First-principles data

At the MS2 level, chrysoberyl (BeAl2O4) shows an E_f of -3.09 eV/atom. When it is measured, the formation enthalpy is -2301 kJ/mol (298 K, Kubaschewski's thermochemical tables). At the vdW-DF-cx level, RuGa2 (space group No. 70) shows an E_f of -0.41 eV/atom. As measured, RuGa2 (Fddd) has a formation enthalpy of -123 kJ/mol (give or take 0.017, by direct synthesis calorimetry). According to PBE+D3, Ag3PO4 (space group P-43n) has a V/N of 13.7 Å³ per atom. In experiments on it, the volume is 13.68 Å³/atom (diffraction). At the vdW-DF3-opt2 level, rock-salt LaS (space group No. 225) (remark: the same as without the splitting, since it is a metal in vdW-DF3-opt2) shows an ω_max(Γ) with LO-TO splitting of 266 cm^-1. At the revPBE+D3 level, Li2SO4·H2O (space group No. 4) shows an E_f of -1.62 eV/atom. Experiment gives Li2SO4·H2O (P21) a formation enthalpy of -414.2 kcal/mol for Li2SO4(H2O) (298 K). At the vdW-DF3-opt2 level, Tl2TeI6 (space group No. 14) shows a unit-cell edge length a of 7.675 angstrom, a lattice parameter b of 8.242 angstrom, a lattice parameter c of 13.559 angstrom and a β of 123.64 deg. In the lab, it shows a = 7.765, b = 8.174, c = 13.756 Å (X-ray powder diffraction, on the paper's own axes). According to PBE+D3, Ti2AlC MAX phase (space group P63/mmc) (remark: without LO-TO splitting) has a highest Γ-point phonon frequency of 664 cm^-1. At the evGW0 level, IrS2 (space group Pnma) (on the r2SCAN structure) shows a calculated E_gap of 1.06 eV. Experimentally, it has an optical gap of 0.9 eV (300 K, direct).